Compound & Symmetry & Theory & Remark & Result & measured \\
\hline
Fe3IrP8 & P2/m & DFT (r2SCAN) & the magnetic order is undecided & largest local moment 0.60 μ_B; magnetization 0.07 T; Fermi-level spin polarization magnitude 52 %; energy by which FM order is favored over the best competing order 0.0 meV per magnetic atom & - \\
NiFe2O2F4 & C2/m, no. 12 & r²SCAN+rVV10 & - & largest local moment 3.79 μ_B; magnetization 0.96 T; energy by which FM order is favored over the best competing order -94 meV per magnetic atom & - \\
Hg3SiSe2F6 & P-3m1, no. 164 & r²SCAN+rVV10 & - & ΔEf -1.99 eV/atom & - \\
CaVSi2O6 & C2/c, no. 15 & DFT (r2SCAN) & - & atomic volume 11.2 Å³/atom & - \\
caesium hexafluoroantimonate (CsSbF6) & R-3, no. 148 & DFT (PBE) & - & atomic volume 20.6 Å³/atom & volume 18.62 Å³/atom (diffraction) \\
Ba2Cu4Zr3S10 & C2/m, no. 12 & hybrid DFT (HSE06) & - & calculated bandgap energy 1.03 eV & - \\
Li3Mo3O8 & R3m & DFT (r2SCAN) & - & atomic volume 10.5 Å³/atom & - \\
LuCuSi & P6_3/mmc, no. 194 & DFT (r2SCAN) & - & ΔEf -0.67 eV/atom & - \\
Sc2TiO2S2 & P6_3/mmc, no. 194 & GW (G0W0@r²SCAN) & - & calculated bandgap energy 0.83 eV & - \\
Na2BaW2O8 & R-3 & hybrid DFT (HSE06) & - & calculated bandgap energy 6.67 eV & - \\
SrBr2 & P-3m1 & DFT (PBE) & - & atomic volume 43.3 Å³/atom & SrBr2 (P4/n): volume 32.08 Å³/atom (diffraction) \\
FeCrF6 & P21/c & r²SCAN+U & - & ΔEf -2.84 eV/atom & - \\